Simulation summary

Compound  Space group  Case  Theory  Remark  Result  observed
zincblende CdSe  #216  (110) slab, 13.1 Å thick film  r2SCAN  -  calculated smallest direct gap 1.517 eV  bulk CdSe (sphalerite, F-43m): band gap 1.7 eV (300 K, direct)
Ni  Fm-3m  -  WC  -  magnetic moment 0.63 μB/atom  saturation moment per atom 0.6 μB (bulk)
zincblende InBi  -  (110) slab, 12.1 Å thick film  PBE  -  calculated band gap 0.00 eV  -
CoCu  P-6m2  -  MEAM (force field)  -  volume 11.6 Å³/atom  -
fergusonite YNbO4  -  -  HSE06@PBE  -  calculated widest gap near the Fermi level 5.569 eV; calculated gap between filled and empty levels 5.569 eV  band gap 4.1 eV
monoclinic TaNbWS6  #8  sheet, 2 monolayers  PBE+D3(BJ)  -  cleavage energy 0.59 J/m2  -
cubic ReSTe  #216  -  PBE  -  lattice constant a 10.18 Å; density 8.708 g/cm³; mean distance to the nearest neighbour 2.506 Å; shortest distance between two atoms 2.343 Å  a = 10.044 Å (296 K, diffraction)
monoclinic Bi2SbAs3  #8  -  PBE  -  volume 28.7 Å³/atom  -
tetragonal ZrSiO4  #119  (100) slab, 9.3 Å thick film  r2SCAN  doubtful: it includes the strain energy of another functional's geometry  surface energy 0.90 J/m2  -
In2PAs  P3m1  neutral P-on-In antisite (next to 1 As and 3 P), 36-atom cell  HSEsol  -  net spin moment of the cell 0.000 μB; largest spin moment on one atom 0.000 μB  -
monoclinic In2TeSe  #8  sheet, 1-layer-thick film  HSE06@PBE  -  calculated smallest direct gap 2.146 eV  -
In3Al2As5  R3m  -  r2SCAN  -  lattice constant a 4.194 Å; lattice constant c 51.52 Å; density 4.906 g/cm³; mean distance to the nearest neighbour 2.538 Å; shortest distance between two atoms 2.447 Å  -
orthorhombic ZrPtSi2  #31  -  rev-vdW-DF2  -  density of states within about 0.2 eV of the Fermi level 0.282 states/eV per atom  -
rhombohedral BiScSe2Te  #160  sheet, 1-layer-thick film  r2SCAN  doubtful: it includes the strain energy of another functional's geometry  formation energy -0.98 eV/atom  -
CoSi  -  (001) film, ~9 Å thick, outermost Co replaced by Ru  LDA  -  work function 4.69 eV  -
rhombohedral PbZnS2  #160  (11-20) slab, 5.8 Å thick film  HSE06@PBE  -  ionization potential 5.91 eV  -
IrPtNi2Si4  Pm  Ag substituting for Ni (site 2 of 2), 1 in 8  PBEsol  -  lattice constant a 5.313 Å; lattice constant b 3.494 Å; lattice constant c 5.823 Å; mean distance from the doped site to its 10 nearest neighbours 2.660 Å; change in volume per atom 1.909 %  -
rhombohedral SnGe6Si3  #160  Sn_Ge (q = 0) (site 6 of 6), supercell of 30 atoms  GFN1-xTB (tight binding)  -  density of states within about 0.4 eV of the Fermi level 0.097 states/eV per atom  -
monoclinic Al2In4N3P3  #8  -  HSEsol  -  calculated band gap 0.00 eV  -
tetragonal TiSiO4  #82  -  PBEsol  -  volume 20.6 Å³/atom  -
3R-ZrCl2  #160  -  PBE+D3(BJ)  -  lattice constant a 3.368 Å; lattice constant c 19.15 Å; density 4.293 g/cm³; mean distance to the nearest neighbour 2.587 Å; mean spacing of the layers 6.384 Å  a = 3.38 Å (3-layer polytype)
trigonal In3As2Sb  #156  In_As (q = 0) (site 1 of 2), supercell of 24 atoms  r2SCAN  -  calculated gap between filled and empty levels 0.000 eV  -
chalcopyrite CuAlSe2  -  Cl_Se, on 1 of 16 sublattice sites  PBE  doubtful: it includes the strain energy of another functional's geometry  substitution energy 1.30 eV  -
high quartz (SiO2)  -  -  HSE06@PBE  -  calculated band gap 7.45 eV  SiO2 (amorphous, fused silica): band gap 8.7 eV
rhombohedral Nb2CN  #166  (11-20) slab, 7.8 Å thick film  PBEsol  -  mean distance to the nearest neighbour 2.099 Å; distance between the film's outermost nuclei 6.354 Å; shortest distance between two atoms 2.073 Å  -
Ga2PSb  P3m1  (11-20) surface, 4.1 Å film  PBEsol  doubtful: it includes the strain energy of another functional's geometry  surface energy 0.44 J/m2  -
trigonal AgAl  #164  -  PBE  doubtful  density of states within about 0.2 eV of the Fermi level 0.320 states/eV per atom; mean Fermi velocity 7.095 10⁵ m/s  -
CeFeCoGe2  I-4m2  -  PBEsol  -  density of states within about 0.2 eV of the Fermi level 1.084 states/eV per atom  -
orthorhombic WMoO6  #31  -  LDA  -  hole mass (harmonic mean over directions) 1.739 m_e  -
Zr2TiN3  Immm  -  PBE  -  mean distance from Ti to its 6 nearest neighbours 2.220 Å  -
trigonal MoVS2Se2  #156  As_Se (next to 3 Mo), on 1 of 8 sublattice sites  PBE+D3(BJ)  -  density of states within about 0.4 eV of the Fermi level 0.451 states/eV per atom; spin polarisation near the Fermi level -19.38 %; net spin moment of the cell 3.133 μB; largest spin moment on one atom 0.770 μB  -
rhombohedral BaTiO3  -  F_O, on 1 of 21 sublattice sites  SevenNet-l3i5+D3(BJ) (machine-learned potential)  -  substitution energy -0.97 eV  -